Computed values

When FePtCu [Imm2] (spins parallel) is calculated with AM05, the volume is 12.7 Å³/atom.

When SnAs$_4$Se$_7$ [No. 164] (+2.4% uniaxial strain along [11-20]) is calculated with rev-vdW-DF2, the volume is 23.8 Å³/atom.

We ran PET-OMat-S (machine-learned potential) on TaHfScO$_6$ [No. 163] (-1.5% biaxial strain in the (0001) plane) and found that its volume is 12.2 Å³/atom.

We ran DFT-HSE06 on Mg$_4$CaBaP$_4$ [No. 67] and found that its volume is 22.7 Å³/atom.

When CuPt$_{12}$Mn$_3$ [No. 123] is calculated with DFT-HSE06, the volume is 14.9 Å³/atom.

We ran DFT-r2SCAN on Ti$_7$As [No. 139] and found that its volume is 16.7 Å³/atom.

When Cu$_3$W [No. 225] is calculated with DFT-PBEsol, the volume is 12.5 Å³/atom.

When Co2Pt2NiAl [C2/m] (+3% uniaxial strain along [001]) is calculated with EAM (force field), the volume is 13.0 Å³/atom.

We ran HISS on In$_4$Mn$_2$Sc [No. 139] and found that its volume is 22.0 Å³/atom.

We ran HISS+SOC on V5In [Cmmm] and found that its volume is 14.2 Å³/atom.

We ran HSE06+D3 on C6H4F4Br2P2 [P-1] (at 3 GPa) and found that its volume is 13.2 Å³/atom.

We ran DFT (LDA) on Xe [No. 225] (at 4 GPa) and found that its volume is 38.4 Å³/atom.

When Cu$_2$B$_2$SSe$_3$ [No. 7] is calculated with DFT-PBEsol (remark: doubtful: it relaxed to a cell whose proportions differ from the given one's by over 8%), the volume is 15.8 Å³/atom.

We ran DFT-r2SCAN on CuSrO$_2$ [No. 65] and found that its volume is 14.1 Å³/atom.

When SnHfSr$_2$Se$_6$ [No. 99] is calculated with DFT-r2SCAN, the volume is 29.3 Å³/atom.

When W3Ti2Si2C7 [R3m] (-1% uniaxial strain along [0001]) is calculated with DFT-PBEsol, the volume is 12.0 Å³/atom.

When InPd$_6$Gd$_2$ [No. 164] (-0.75% uniaxial strain along [0001]) is calculated with DFT-HSE06, the volume is 19.1 Å³/atom.

We ran rVV10 on MoTa$_4$S$_{10}$ [No. 160] and found that its volume is 19.7 Å³/atom.

When triclinic NbS$_3$ (-0.8% biaxial strain in the (001) plane) is calculated with rev-vdW-DF2, the volume is 18.8 Å³/atom.

When BiYNa$_2$O$_4$ [No. 10] is calculated with MACE-MPA-0 (machine-learned potential), the volume is 15.0 Å³/atom.

We ran DFT-PBEsol on Co$_6$Rh$_3$CuRu$_4$ [No. 6] and found that its volume is 12.3 Å³/atom.

Experimentally, unstrained Ga2Se2Te (I41md) has a volume of 28.26 Å³/atom (diffraction). We ran DFT-r2SCAN on Ga$_2$Se$_2$Te [No. 109] (-1% biaxial strain in the (100) plane) and found that its volume is 28.7 Å³/atom.

We ran DFT-HSE06 on Lu4P3Bi [Pm-3m] and found that its volume is 23.6 Å³/atom.

We ran DFT-r2SCAN on Al$_8$Pt$_4$IrNi [No. 10] and found that its volume is 15.0 Å³/atom.